{"compound": "Na interstitial near the SiO2/Si3N4 interface", "system": "2.9 Å into the amorphous SiO2 from interface 2, bonded to 6 O at charge +1", "method": "HSE06", "remark": "one site in one model", "net spin moment of the cell at charge +1 [μ_B]": 0.00, "nearest-neighbor distance of the Na atom, to O, charge state +1 [Å]": 2.372, "IAO-based partial atomic charge on Na at total charge +1 [e]": 0.84}
{"compound": "NbN", "space_group": "#187", "system": "W diffusing by the vacancy mechanism, on Nb's site, paired with a vacancy of Nb", "method": "optB86b-vdW on r2SCAN geometries", "remark": "not checked against measurements; activation energies built on it missed their lab check", "migration barrier E_m (∥ [001]) [eV]": 3.24, "upper-bound activation energy for migration in three dimensions [eV]": 3.92, "E_saddle,max (solute hops) − E_min (solute–vacancy pair) [eV]": 2.01}
{"compound": "InGaZnO4", "space_group": "#10", "system": "Al_Zn-Va_Zn pair, Ga and Zn ordered in rows, charge 0, spin 1/2, about C1 symmetry, nucleus: Ga with 5 O at 1.87 to 2.17 Å, 1.9 Å from the atom with the most spin", "method": "r2SCAN on HSE06 geometries", "remark": "this charge is never the stable one", "⁶⁹Ga quadrupole coupling constant [MHz]": -10.2, "net unpaired spin inside the atomic Voronoi polyhedron [electrons]": -0.009}
{"compound": "alpha-ZrSi", "space_group": "#62", "system": "axes b < c < a", "method": "r2SCAN", "a-axis length [Å]": 7.008, "b-axis lattice constant [Å]": 3.793, "unit-cell edge length c [Å]": 5.316, "expt.": "a = 6.993, b = 3.784, c = 5.3 Å (powder, Debye-Scherrer XRD, on the paper's own axes)"}
{"compound": "gas-phase reaction SeH(OtBu) → Se + tBuOH", "method": "CCSD(T)//PBE0-D3(BJ)", "remark": "not checked against measurements; the products need a change of spin", "one-step enthalpy of the transition state relative to the reactants at 298 K [kJ/mol]": 159.7}
{"compound": "non-crystalline Ta2O5 with 4.7 surface OH groups per square nanometer", "system": "bis(ethylcyclopentadienyl)ruthenium adsorbed on a full inhibitor layer of acetic acid (bound by AcOH + OH* → C2H3O2* + H2O; 3.9 per nm²), less one molecule per cell,, 1.27 nm² cell, gas at 10 Pa", "method": "transition-state theory on rev-vdW-DF2//r2SCAN+rVV10", "remark": "not checked against measurements; one patch of a glass that a learned potential made; the slab has a lower form; with estimated vibrations", "log₁₀ of the equilibrium fractional surface coverage of the undissociated molecule at 250 °C, reactions excluded": -3.3}
{"compound": "SbBr2 + O⁺ + 2e⁻ channel in the electron ionization of gas-phase SbOBr2", "method": "PBE0-D3(BJ)//ωB97X-D3(BJ)", "remark": "not checked against measurements", "thermochemical threshold at 0 K [eV]": 16.72}
{"compound": "reaction Ru(dmbd)* → Ru(CH3C(CH2)C(CH2)CH2)* + H* on Ru(10-15)", "system": "dmbd: 2,3-dimethylbutadiene", "method": "r2SCAN+rVV10//rev-vdW-DF2", "remark": "this method puts whole depositions too far uphill", "ΔE of reaction with adsorbates at infinite separation [eV]": -0.65}